Calculated properties

WRh [P4/mmm] by r²SCAN -> wavenumber of the lowest-lying optical phonon at the Brillouin zone centre (negative if imaginary) 136.6 cm⁻¹
β-Li$_2$TiO$_3$ [C2/c] by RPBE -> calculated electronic band gap 3.1 eV
AgLiTa2O6 [Cmmm], at 3 GPa by PBE -> volume 12 Å³ per atom
Y$_2$OTe$_2$ [P$\bar{6}$m2], +2% uniaxial strain along [0001] by GW (G0W0@PBE) -> calculated electronic band gap 1.1 eV
Na$_2$SeO [P31m] by PBEsol -> volume 19 Å³ per atom
Ti$_3$GeO$_8$ [Cmmm], +2.4% biaxial strain in the (010) plane by PBE -> hole effective mass m$_h$* harmonically averaged over directions 2.082 m_e, ΔE vs. the undeformed cell 19.59 meV per atom, mean in-plane stress (negative in compression) 12.00 GPa
SrSi$_2$ [P$\bar{3}$m1] by PET-OMat-S (machine-learned potential) -> C44 49.11 GPa, isotropic Poisson ratio (VRH) 0.210, polycrystalline longitudinal sound velocity 5.574 km/s, shear sound speed (polycrystalline) 3.376 km/s, Θ$_D$ (elastic) 387.3 K; vs experimental value: SrSi2 (P4332): Debye temperature = 380 K (polycrystal, from elastic constants, quoted from Hashimoto et al.)
Cd3HgSe4 [P-43m] by PBEsol -> polycrystalline longitudinal sound velocity 3.409 km/s, shear sound speed (polycrystalline) 1.557 km/s, Θ$_D$ (elastic) 171.5 K
ZrHf$_3$Si$_4$ [Cmc2$_1$], Cmc21 order with 40% unlike pairs by r²SCAN -> volume 17 Å³ per atom
zinc-blende ZnO by PBE (remark: doubtful) -> average high-frequency dielectric constant 6.100, static refractive index n(0) averaged over directions 2.470; vs experimental value: ZnO (hexagonal, P63mc): refractive index = 2.02 (anisotropic); ZnO (wurtzite, P63mc): electronic permittivity = 3.72 (low temperature)
CoAl [P$\bar{6}$m2] by PBEsol -> volume 12 Å³ per atom
NaLiFe$_2$As$_2$ [P4mm] by MACE-MPA-0 (machine-learned potential) -> C44 31.96 GPa
ZrTi$_3$Si$_4$ [Cc] by AM05 (remark: doubtful: it includes the strain energy of another functional's geometry) -> E$_f$ -0.9 eV/atom
GeSc$_2$Se$_4$, two-dimensional crystal, +1.5% biaxial strain in its plane by r2SCAN+rVV10 (remark: doubtful) -> electron affinity 4.9 eV
SnMgO$_2$ [Imma], +2% biaxial strain in the (001) plane by rev-vdW-DF2 -> calculated direct gap E$_g$,dir 1.769 eV
β-Pt$_2$Si by LDA (VWN) -> electronic density of states near the Fermi level (within about 0.2 eV) 0.198 states/eV per atom